Computed values

- IrCu2 (I4/mmm): PBEsol D(E) averaged from about 0.2 eV below to about 0.2 eV above E_F 0.872 states/eV per atom, mean carrier speed at the Fermi energy 3.774 10⁵ m/s, shear modulus (VRH average) 79.21 GPa, polycrystalline Young's modulus (Hill) 212.6 GPa, second-order elastic constant C11 346.9 GPa, second-order elastic constant C12 176.0 GPa
- Ge2SiC (P-4m2, No. 115): r2SCAN+D3(BJ) D(E) averaged from about 0.2 eV below to about 0.2 eV above E_F 0.041 states/eV per atom
- AuCu3-type YIn3 (Pm-3m), at 6 GPa: r²SCAN D(E) averaged from about 0.2 eV below to about 0.2 eV above E_F 0.424 states/eV per atom
- In (I4/mmm): PBE+D3 D(E) averaged from about 0.2 eV below to about 0.2 eV above E_F 0.457 states/eV per atom, mean carrier speed at the Fermi energy 14.71 10⁵ m/s, direction-averaged Drude plasma frequency 10.39 eV, ab-plane unscreened plasma frequency 10.54 eV, Drude ħω_p (c-axis component) 10.09 eV, ⟨ρλ⟩ (orientational average) 7.239 10⁻¹⁶ Ω m²; vs experimental value: plasma energy 10.9 eV (unrestricted Drude plus two-Lorentz fit)
- W5Ti3 (R32), on the lattice of W5Mo3: PBEsol D(E) averaged from about 0.2 eV below to about 0.2 eV above E_F 1.126 states/eV per atom
- In2Cd (Fm-3m, No. 225): PBEsol D(E) averaged from about 0.2 eV below to about 0.2 eV above E_F 0.381 states/eV per atom, shear modulus (VRH average) 6.16 GPa, polycrystalline Young's modulus (Hill) 17.63 GPa, second-order elastic constant C11 50.02 GPa, second-order elastic constant C12 38.98 GPa, second-order elastic constant C44 6.63 GPa
- SnAu5 (R32, No. 155): r2SCAN+D3(BJ)-ATM+SOC D(E) averaged from about 0.2 eV below to about 0.2 eV above E_F 0.261 states/eV per atom
- TiVC2 (P4/mmm): WC D(E) averaged from about 0.2 eV below to about 0.2 eV above E_F 0.414 states/eV per atom, mean carrier speed at the Fermi energy 4.409 10⁵ m/s